MnPd15Se31I in P1 by r2SCAN+rVV10 -> calculated density 6.66 g/cm3, energy relative to competing phases 46 meV/atom, cohesive energy per atom 3.54 eV per atom, DOS at the Fermi level 0.12 per eV per atom
CuMg2AlSe4 in Pmn21 by r2SCAN+rVV10 -> magnetic moment 0.0 μB/atom
Li2Ca5(CO3)6·2H2O in P21/c, (1 0 0) facet by r2SCAN+rVV10 -> semilocal ionization energy 3.77 eV, electron affinity χ from a semilocal functional -1.92 eV
LiMg2Te2I in Cmc21 by r2SCAN+rVV10 -> average volume per atom 33 Å3/atom
CsReO4 in Pbcn by HSE -> calculated energy band gap 5.9 eV
Na2Ti3O7 in P21/m, (0 0 1) facet by r²SCAN (remark: may be polar) -> surface energy σ 1.5 J m⁻²
Nb3Sb4Te3 in Im-3m by r²SCAN -> bulk modulus K 95 GPa
MnTi3O8 in C2/m by HSE -> average volume per atom 12 Å3/atom
Hf3Bi2N2 in R-3m by r²SCAN -> calculated density 12.42 g/cm3, energy relative to competing phases 81 meV/atom, cohesive energy per atom 5.84 eV per atom, DOS at the Fermi level 0.31 per eV per atom
C1b MnAuSn, (3 1 0) facet by r²SCAN -> surface energy σ 1.1 J m⁻²
NaLiSc2Te4 in R3m by r2SCAN+rVV10 -> magnetic moment 0.0 μB/atom
Mg2CrV6O12 in Cc, (010) surface by PET-MAD, on structures that it relaxed and DFT didn't (remark: on the second side of (010), next to Cr and V) -> dissociative adsorption barrier of gas-phase H2 (MLIP, on MLIP-relaxed structures) 0.29 eV, energy barrier for H2(ads) dissociation from a machine learning force field (MLFF), with structures optimised by the same model 1.30 eV, transition-state energy ETS for dissociative adsorption of H2 (ML force field for both relaxation and energies) 0.29 eV, MLIP energy of adjacent coadsorbed H2 fragments (MLIP-relaxed structures) -0.43 eV
KSr2CuO3 in Pmma by r²SCAN -> formation enthalpy -2.1 eV per atom
LaMg2PN4 in P3121 by r²SCAN -> bulk modulus K 140 GPa
Hf3O5(TeO3) in P-3 by r²SCAN -> formation enthalpy -3.1 eV per atom
Li2TiTeO6 in Pnn2 by r²SCAN -> high-frequency dielectric constant ε∞ (r2SCAN) 4.18
Sr2Lu4Si9CN16 in Cm by r²SCAN -> bulk modulus K 177 GPa
Sn2P2Se6 in R-3 by HSE -> calculated energy band gap 1.5 eV; vs measured: Sn2P2Se6 (Pc): band gap = 2.0 eV (77 K)
Tl2Si4O9 in P63/m, (10-10) facet by r²SCAN -> surface energy σ 1.0 J m⁻²
Na2HfTeO6 in P21/c, (1 0 0) facet by r²SCAN -> surface energy σ 1.5 J m⁻²
spinel FeV2O4 by r2SCAN+U -> average volume per atom 11 Å3/atom; vs measured: volume = 10.79 Å³/atom (diffraction)
AlMo3Si2(NH)2(OH)N6 in Cm, (0 1 0) facet by r2SCAN+D4 -> surface energy σ 3.5 J m⁻²
Ba4Ni4CrO3(PO4)(P2O7)3 in P1 by r2SCAN+U -> formation enthalpy -2.5 eV per atom
EuAg3MgIr3(SO4)8 in C2/m by r²SCAN -> average volume per atom 13 Å3/atom